First-principles data

1. WPt₂ (#139): r²SCAN cell volume per atom 16 A^3/atom
2. ordered Mg₂Ge₀.₅Sn₀.₅ (#166): LDA enthalpy of formation -0.3 eV/atom
3. Ga₂Se₂Te (#109), +1.5% equibiaxial strain in (100): PBEsol minimum optical phonon frequency ω_min at the Γ point (imaginary modes negative) 36.06 1/cm, ε∞ (isotropic average) 7.161, n∞ (orientational average) 2.676
4. Nb₅Cu (#65): r²SCAN density of states within about 0.2 eV of the Fermi energy 1.032 states/eV per atom
5. aluminum arsenide (AlAs) (#205): PET-MAD-S 1.6+D3(BJ) (machine-learned potential) (remark: without LO-TO splitting) top zone-centre optical mode 374 1/cm [observed: AlAs (zinc blende, F-43m): highest zone-centre phonon = 363 cm⁻¹ (Raman)]
6. MgZr₂Sn (#123): PET-MAD-S 1.6 (machine-learned potential) bulk modulus B 86 GPa
7. ordered Sn₀.₅Ge₀.₅ (#187): GFN1-xTB (tight binding) cell volume per atom 28 A^3/atom
8. MgScTiCSn (Pmmm), +0.75% uniaxial strain along [010]: PBEsol cell volume per atom 17 A^3/atom